Calculations on Ni3Ti-type ZrPd₃ with revTPSS yield an atomic volume of 15.7 Å^3/atom. Experiment gives it a volume of 15.74 Å³/atom (diffraction). Calculations on europium gold antimonide (EuAuSb) (P6₃/mmc) with r2SCAN+D4 yield an atomic volume of 26.5 Å^3/atom. In experiments on it, the volume is 26.70 Å³/atom (diffraction). Calculations on NaNO2 (Imm2) with BLYP yield an atomic volume of 14.3 Å^3/atom. In the lab, NaNO2 (Imm2) shows a volume of 13.00 Å³/atom (30 K, diffraction). With AM05, we obtain for C15 GdFe₂ (Fd3̄m) an atomic volume of 15.0 Å^3/atom. With r2SCAN+D3, we obtain for ZnBr2 (I41/acd) an atomic volume of 29.0 Å^3/atom. Experimentally, ZnBr2 (I41/acd) has a volume of 29.42 Å³/atom (diffraction). With r2SCAN0, we obtain for B3 BeSe an atomic volume of 17.0 Å^3/atom. Calculations on double perovskite Cs2NaFeCl6 (Fm-3m) with LAK yield an atomic volume of 27.5 Å^3/atom. Experimentally, Cs2NaFeCl6 (Fm-3m) has a volume of 27.64 Å³/atom (300 K, diffraction). With r2SCAN+D3, we obtain for hexagonal Mn₅Si₃ an atomic volume of 12.4 Å^3/atom. In experiments on it, the volume is 12.38 Å³/atom (diffraction). Calculations on beta-PbO₂ with HSEsol yield an atomic volume of 13.5 Å^3/atom. When it is measured, the volume is 13.87 Å³/atom (diffraction). Calculations on YAl₂ intermetallic (Fd3̄m) with BLYP yield an atomic volume of 21.0 Å^3/atom. With DFT-HSE06, we obtain for Pd₂HfGa intermetallic (Fm3̄m) an atomic volume of 16.3 Å^3/atom. Calculations on titanite-type CaSi₂O₅ (C2/c) with HSEsol yield an atomic volume of 9.8 Å^3/atom. When CaSi2O5 (C2/c) is measured, the volume is 10.00 Å³/atom (diffraction).